formula & space group & case & functional & result & measured \\
\hline
Be2(BO3)Br & C2 & - & r²SCAN+rVV10 & compression modulus 72 GPa & - \\
CrB-type ScSi & Cmcm & - & the RPA on formation and cohesion (on PBEsol's orbitals) & formation energy in the random phase approximation -0.81 eV per atom; E$_{coh}$ (RPA) 4.80 eV per atom & - \\
ordered Hf$_{0.5}$Ti$_{0.5}$NCl & P2$_{1}$/m & - & r²SCAN+rVV10 & crystal density 5.00 g cm⁻³; energy above the lowest-energy combination of other phases 33 meV atom⁻¹; cohesive energy (E$_{coh}$) 5.98 eV per atom & - \\
FeSeS & Pmn21 & - & r²SCAN & crystal density 6.18 g cm⁻³; cohesive energy (E$_{coh}$) 3.77 eV per atom & - \\
Ti$_{5}$Sn$_{4}$ intermetallic & P6$_{3}$/mcm & - & r²SCAN & cell volume per atom 19 Å³ per atom & - \\
zinc rhodium telluride (ZnRh$_{2}$Te$_{4}$) & C2/m & spin polarisation off & r²SCAN & enthalpy of formation -0.4 eV per atom & - \\
magnesium molybdate & C2/m & - & GGA-PBE & enthalpy of formation -2.3 eV per atom & MgMoO4 (monoclinic, C2/m): formation enthalpy -1400.4 kJ/mol (298 K) \\
tetragonal spinel nickel chromite & - & - & r²SCAN+U & largest local moment 2.44 Bohr magnetons; magnetization 0.16 T & saturation moment per atom 0.04286 μB (distorted spinel, powder, magnetization); NiCr2O4 (Fddd): ordered moment 1.83 μB (for Ni, 2 K, neutron powder diffraction) \\
iron iridium silicide (Fe$_{3}$Ir$_{4}$Si) & P$\bar{3}$m1 & - & r²SCAN & enthalpy of formation -0.2 eV per atom & - \\
silver zinc oxide (Ag$_{2}$ZnO$_{2}$) & C2/c & - & r²SCAN & crystal density 6.26 g cm⁻³; cohesive energy (E$_{coh}$) 3.22 eV per atom & - \\
Fe3Rh3Si2 & P-4m2 & - & r²SCAN & magnetic moment per atom 1.3 Bohr magnetons per atom & - \\
CoGeO$_{4}$ & Cmmm & double counting: fixed, kelvin: 600 & PBEsol+DMFT at 600 K with a fixed double counting & DMFT magnetic-ion character of the band-edge states (lesser of the two edge values, 0 if there is no gap or a broad band defines it) 0.0 % & - \\
GdBi2I4Br & P21/m & - & r²SCAN+rVV10 & cell volume per atom 39 Å³ per atom & - \\
magnesium manganese oxide (MgMnO$_{3}$) & R$\bar{3}$ & - & r²SCAN+U & computed minimum direct band gap 2.69 eV & - \\
potassium silver oxide (KAgO) & Cmc2$_{1}$ & - & r²SCAN & crystal density 3.64 g cm⁻³; energy above the lowest-energy combination of other phases 65 meV atom⁻¹; cohesive energy (E$_{coh}$) 3.01 eV per atom & KAgO (tetragonal, I-4): density 4.01 g/cm³ (directly measured density) \\
BiS$_{3}$Si & P2$_{1}$/c & - & HSE06 with spin-orbit coupling & computed bandgap energy 1.8 eV & - \\
SiTeS & R-3 & - & HSE & computed bandgap energy 2.8 eV & - \\
cesium niobium molybdenum sulfide (CsNbMo$_{2}$S$_{6}$) & P$\bar{6}$2m & - & r²SCAN+rVV10 & cell volume per atom 24 Å³ per atom & - \\
cobalt vanadium oxide (Co$_{2}$V$_{3}$O$_{10}$) & C2 & - & r²SCAN & largest local moment 2.32 Bohr magnetons; magnetization 0.25 T & - \\
AlCdPS & Pmn2$_{1}$ & - & r²SCANh & cell volume per atom 22 Å³ per atom & - \\
thallium tantalum sulfide (TlTaS$_{3}$) & Cmc2$_{1}$ & - & r²SCAN & magnetic moment per atom 0.0 Bohr magnetons per atom & - \\
Br$_{12}$N$_{4}$P$_{4}$ & P$\bar{1}$ & - & r²SCAN+D4 & magnetic moment per atom 0.0 Bohr magnetons per atom & - \\
Mg2Br3Cl & R-3m & no spin & r²SCAN+rVV10 & enthalpy of formation -1.8 eV per atom & - \\
manganese cobalt antimonide (Mn$_{4}$CoSb$_{4}$) & P$\bar{6}$m2 & - & r²SCAN & cell volume per atom 20 Å³ per atom & - \\
Cl$_{8}$S & P1 & - & HSE06+D3 & enthalpy of formation -0.2 eV per atom & - \\
Zn2I3Br & C2 & - & HSE & computed minimum direct band gap 4.02 eV & - \\
uranium platinum arsenide (UPtAs) & P6$_{3}$mc & - & r²SCAN & magnetic moment per atom 1.0 Bohr magnetons per atom & - \\
MnTi5Sb2O16 & Pmmm & - & r²SCAN+U & magnetic moment per atom 0.0 Bohr magnetons per atom & - \\
K4Tl2O3 & C2/m & - & r²SCAN & magnetic moment per atom 0.0 Bohr magnetons per atom & - \\
Mn4FeSb4 & Imm2 & - & r²SCAN & magnetic moment per atom 1.9 Bohr magnetons per atom & - \\
Cl$_{2}$Cu$_{3}$O$_{4}$Sr$_{2}$ & I4/mmm & - & GGA-PBE & crystal density 4.20 g cm⁻³; energy above the lowest-energy combination of other phases 16 meV atom⁻¹; cohesive energy (E$_{coh}$) 4.17 eV per atom; D(E$_{F}$) 0.23 per eV per atom & - \\
CCsO$_{4}$Pb & P$\bar{6}$ & - & r²SCAN & enthalpy of formation -1.5 eV per atom & - \\